* Al1 Ga2 P3 (P3m1, trigonal), +1.2% biaxial strain in the (0001) plane: PBEsol strain component in the direction normal to (0001) -0.576 %
* copper aluminum dioxide (I-42d, tetragonal), +0.8% biaxial strain in the (001) plane: rigid-ion Morse (force field) V/N 9.3 A^3/atom [measured: unstrained CuAlO2 (R-3m): volume = 10.04 Å³/atom (diffraction)]
* Cu2AuIn (F-43m), at 4 GPa: SevenNet-l3i5 (machine-learned potential) V/N 15.6 A^3/atom
* Al2 Ca1 O6 Zr1 (P4/mmm, tetragonal): rigid-ion Morse (force field) C44 134.6 GPa
* Hf1 O3 Zn1 (R3c, rhombohedral), -1% biaxial strain in the (11-20) plane: PBE strain-induced change in total energy 2.243 meV per atom, ⟨σ∥⟩ (tension positive) -2.818 GPa
* B1 silver monochloride, -1.5% uniaxial strain along [110]: MACE-MPA-0+D3(BJ) (machine-learned potential) strain-induced change in total energy 0.216 meV per atom, axial stress under uniaxial loading (tensile positive) -0.219 GPa
* Al2 B1 N5 Sc2 (R3m, rhombohedral): PET-MAD-S 1.6 (machine-learned potential) V/N 11.2 A^3/atom
* La1 Na1 O6 Zr2 (Cm, monoclinic): SevenNet-0 (machine-learned potential) V/N 14.6 A^3/atom